Simulation summary

MACE-MPA-0 (machine-learned potential) predicts that schiavinatoite (BNbO₄) has an average volume per atom of 9.2 Å³/atom. In the lab, it shows a volume of 8.81 Å³/atom (diffraction).

PBE+D4 predicts that In₂TeSe (R3m, #160) (remark: without LO-TO splitting) has a maximum zone-center phonon frequency (no LO-TO splitting) of 208 cm⁻¹.